Simulation summary

[PET-OMat-S (machine-learned potential)] hexagonal ScAuGe (scandium gold germanide) (P6₃mc): average volume per atom = 19.0 Å3/atom [measured: volume = 18.34 Å³/atom (diffraction)]
[WC] rhombohedral KNbO₃, under 4 GPa: average volume per atom = 12.5 Å3/atom [measured: KNbO3 (P4mm) at ambient pressure: volume = 12.98 Å³/atom (diffraction)]
[r2SCAN] hexagonal ReC₂ (rhenium carbide) (P6₃/mmc): average volume per atom = 9.7 Å3/atom
[PBEsol] AlB2-type ZrB₂ (P6/mmm), under 10 GPa: average volume per atom = 9.7 Å3/atom [measured: ZrB2 (P6/mmm) at ambient pressure: volume = 10.18 Å³/atom (diffraction)]